DFT-LDA gives ZnSiN2 (R3m) (remark: without LO-TO splitting) a maximum zone-center phonon frequency (no LO-TO splitting) of 1019 cm^-1.
PBE+D3(BJ) gives HfSnS2Se2 (P3m1) (-1.5% biaxial strain in the (0001) plane) (remark: without LO-TO splitting) a maximum zone-center phonon frequency (no LO-TO splitting) of 337 cm^-1.
DFT (PBEsol) gives PbCdSe2 (P3m1, No. 156) (remark: without LO-TO splitting) a maximum zone-center phonon frequency (no LO-TO splitting) of 180 cm^-1.
MACE-MPA-0+D3(BJ) (machine-learned potential) gives YLuSi2O7 (C2, No. 5) (remark: without LO-TO splitting) a maximum zone-center phonon frequency (no LO-TO splitting) of 1051 cm^-1.
MACE-MPA-0+D3(BJ) (machine-learned potential) predicts that WMoSe2Te2 (P-6m2, No. 187) (remark: without LO-TO splitting) has a maximum zone-center phonon frequency (no LO-TO splitting) of 277 cm^-1.
DFT (PBE) gives NaCu3OS (R3m, No. 160) (remark: without LO-TO splitting) a maximum zone-center phonon frequency (no LO-TO splitting) of 556 cm^-1.
PET-OMat-S (machine-learned potential) gives CoCu (C2/m, No. 12) (remark: without LO-TO splitting) a maximum zone-center phonon frequency (no LO-TO splitting) of 278 cm^-1.
DFT (PBE) predicts that corundum-type In2O3 (R-3c, No. 167) (remark: without LO-TO splitting) has a maximum zone-center phonon frequency (no LO-TO splitting) of 566 cm^-1. In experiments on it, the highest zone-centre phonon is 590.3 cm⁻¹ (powder, room-temperature Raman scattering).
SevenNet-l3i5+D3(BJ) (machine-learned potential) gives ZrSi5N8 (R-3m, No. 166) (remark: without LO-TO splitting) a maximum zone-center phonon frequency (no LO-TO splitting) of 932 cm^-1.
rigid-ion Morse (force field) predicts that SnSiO4 (P321, No. 150) (remark: without LO-TO splitting) has a maximum zone-center phonon frequency (no LO-TO splitting) of 1046 cm^-1.
r2SCAN meta-GGA predicts that a sheet of Bi2S3 (+1% biaxial strain in its plane) (remark: without LO-TO splitting) has a maximum zone-center phonon frequency (no LO-TO splitting) of 294 cm^-1.
MACE-MPA-0 (machine-learned potential) predicts that Sn2Ge3S5 (C2/m, No. 12) (remark: without LO-TO splitting) has a maximum zone-center phonon frequency (no LO-TO splitting) of 226 cm^-1.
SevenNet-l3i5 (machine-learned potential) gives Hg2Zn5S6Te (R3m, No. 160) (remark: without LO-TO splitting) a maximum zone-center phonon frequency (no LO-TO splitting) of 322 cm^-1.
SevenNet-0 (machine-learned potential) predicts that BaGeZr2O6 (Pmm2, No. 25) (remark: without LO-TO splitting) has a maximum zone-center phonon frequency (no LO-TO splitting) of 654 cm^-1.
r2SCAN meta-GGA predicts that In2NAs (R3m) (-3% biaxial strain in the (0001) plane) (remark: without LO-TO splitting) has a maximum zone-center phonon frequency (no LO-TO splitting) of 489 cm^-1.
revTPSS predicts that AlSb (4.5 GPa) (remark: without LO-TO splitting) has a maximum zone-center phonon frequency (no LO-TO splitting) of 337 cm^-1. Experiment gives AlSb (F-43m) at ambient pressure a highest zone-centre phonon of 319 cm⁻¹ (infrared reststrahlen reflectivity).
PET-OMat-S (machine-learned potential) predicts that InGa3Al2P6 (P-4m2) (remark: without LO-TO splitting) has a maximum zone-center phonon frequency (no LO-TO splitting) of 451 cm^-1.
r2SCAN meta-GGA gives InGaO3 (R3c, No. 161) (+4.5% [0001] uniaxial strain) (remark: without LO-TO splitting) a maximum zone-center phonon frequency (no LO-TO splitting) of 637 cm^-1.
DFT (PBEsol) predicts that Li2TaNbO6 (R3, No. 146) (8 GPa) (remark: without LO-TO splitting) has a maximum zone-center phonon frequency (no LO-TO splitting) of 916 cm^-1.
DFT-LDA gives a two-dimensional structure of VS2 (remark: without LO-TO splitting) a maximum zone-center phonon frequency (no LO-TO splitting) of 461 cm^-1.
rigid-ion Morse (force field) predicts that Mg3ZnO4 (C2/m, No. 12) ((001) plane strained biaxially by +1.5%, remaining dimensions unchanged) (remark: without LO-TO splitting) has a maximum zone-center phonon frequency (no LO-TO splitting) of 669 cm^-1.
PET-MAD-S 1.6 (machine-learned potential) gives InGa2Al2Sb5 (R3m, No. 160) (remark: without LO-TO splitting) a maximum zone-center phonon frequency (no LO-TO splitting) of 320 cm^-1.
r2SCAN meta-GGA predicts that KSrCO3F (P-6m2, No. 187) (+1.5% [0001] uniaxial strain) (remark: without LO-TO splitting) has a maximum zone-center phonon frequency (no LO-TO splitting) of 1441 cm^-1.
rev-vdW-DF2 predicts that TaB (Fm-3m, No. 225) (remark: without LO-TO splitting) has a maximum zone-center phonon frequency (no LO-TO splitting) of 588 cm^-1.